Relaxed structures from a DFT study of AlP (F-43m) with Zn on 3.12% of the Al sites (7.6×10²⁰ cm⁻³); periodic array of neutral dopants, at the undoped r2SCAN lattice

They can include metastable forms, forms that only their symmetry keeps from distorting, and reference structures, such as a clean host or a free molecule. Many lattices were held, and may come from another functional.

A doped cell (31 Al, 32 P and 1 Zn atoms), relaxed in r2SCAN on the undoped crystal's lattice:
64
Lattice="10.9567 0 0 0 10.9567 0 0 0 10.9567" pbc="T T T"
Zn 0 0 0
Al 5.478 0 0
Al 2.728 2.728 0.013
Al 0 5.478 0
Al 5.478 5.478 0
Al 8.228 8.228 0.013
P 1.371 1.371 1.371
P 6.852 1.369 1.369
P 4.111 4.111 1.369
P 9.588 4.105 1.369
P 6.846 6.846 1.369
P 1.369 6.852 1.369
P 4.105 9.588 1.369
P 9.585 9.585 1.371
Al 2.728 0.013 2.728
Al 0.013 2.728 2.728
Al 5.479 2.736 2.736
Al 2.736 5.479 2.736
Al 8.22 5.478 2.736
Al 5.478 8.22 2.736
Al 10.944 8.228 2.728
Al 8.228 10.944 2.728
P 4.111 1.369 4.111
P 9.588 1.369 4.105
P 1.369 4.111 4.111
P 6.849 4.108 4.108
P 4.108 6.849 4.108
P 9.587 6.846 4.111
P 1.369 9.588 4.105
P 6.846 9.587 4.111
Al 0 0 5.478
Al 5.478 0 5.478
Al 2.736 2.736 5.479
Al 8.22 2.736 5.478
Al 0 5.478 5.478
Al 5.478 5.478 5.478
Al 2.736 8.22 5.478
Al 8.22 8.22 5.479
P 6.846 1.369 6.846
P 4.108 4.108 6.849
P 9.587 4.111 6.846
P 1.369 6.846 6.846
P 6.849 6.849 6.849
P 4.111 9.587 6.846
P 1.369 1.369 6.852
P 9.588 9.588 6.852
Al 8.228 0.013 8.228
Al 5.478 2.736 8.22
Al 10.944 2.728 8.228
Al 2.736 5.478 8.22
Al 8.22 5.479 8.22
Al 0.013 8.228 8.228
Al 5.479 8.22 8.22
Al 2.728 10.944 8.228
P 4.105 1.369 9.588
P 9.585 1.371 9.585
P 1.369 4.105 9.588
P 6.846 4.111 9.587
P 4.111 6.846 9.587
P 9.588 6.852 9.588
P 1.371 9.585 9.585
P 6.852 9.588 9.588
Al 8.228 2.728 10.944
Al 2.728 8.228 10.944
